DFT results

Formula; Symmetry; System; Functional; Remark; Result; experimental value
BaSrRuTiO6; P4/nmm; -; r2SCAN; doubtful: it includes the strain energy of another functional's geometry; ΔHf -2.7 eV atom⁻¹; -
α-Ga₂O₃; -; -2% uniaxial strain along [0001]; HSE06@PBE; -; calculated VBM–CBM gap 4.5 eV; unstrained Ga2O3 (α, corundum, R-3c): band gap 5.1 eV
orthorhombic TaSi₂CGe₂; Imm2; -; PET-OMat-S (machine-learned potential); -; ΔHf 0.3 eV atom⁻¹; -
open-framework Si (Si24); -; at 6 GPa; PBE; -; hole conductivity effective mass (directional harmonic mean) 0.301 m0; Si (phase not stated) at ambient pressure: hole mass 0.16 m_e (lowest hole mass)
orthorhombic SbNbTe₄; Cmmm; -; PET-OMAD-S (machine-learned potential); -; cell volume per atom 33 A^3/atom; -
trigonal Cd₈S₇Se; P3m1; -; Stillinger-Weber (force field); -; cell volume per atom 25 A^3/atom; -
orthorhombic tridymite (SiO₂); C222₁; +1.5% biaxial strain in the (001) plane; non-SCC DFTB (tight binding); -; "strain-induced change in total energy 1.476 meV atom⁻¹; ⟨σ∥⟩ (tension positive) 1.133 GPa"; -
NaCl-type SrO; -; at 5 GPa; SCAN; -; calculated minimum direct band gap 3.761 eV; SrO (NaCl structure, Fm-3m) at ambient pressure: smallest direct gap 5.79 eV (2 K, at X)
L12 ScPd₃; Pm3̄m; -; RPBE; -; cell volume per atom 17 A^3/atom; volume 15.79 Å³/atom (diffraction)
W; Im-3m; -; PBEsol; -; "N(E) within ~0.2 eV of EF 0.459 states/eV per atom; mean Fermi speed 7.958 10⁵ m/s"; -
tetragonal MgTe₃; P4̄2₁m; -; PET-OMat-S (machine-learned potential); -; ΔHf -0.2 eV atom⁻¹; -
cubic SnHfO₃; -; -; PBEsol; -; cell volume per atom 14 A^3/atom; -
orthorhombic TiNiSi; Pnma; +3% uniaxial strain along [010], other dimensions held; MACE-MPA-0 (machine-learned potential); -; "strain-induced change in total energy 8.231 meV atom⁻¹; σ (uniaxial, tension positive) 6.423 GPa"; -
KNaCr2Se4; C2/m; spins alternating (010) planes; HSEsol; -; magnetic moment per atom 0.0 μ_B/atom; -
trigonal Mo₂S₃Se; P3m1; -3% uniaxial strain along [1-100]; rev-vdW-DF2; -; cell volume per atom 18 A^3/atom; -
tetragonal SnGePb₆; P4̄2m; -; LDA; -; N(E) within ~0.2 eV of EF 0.261 states/eV per atom; -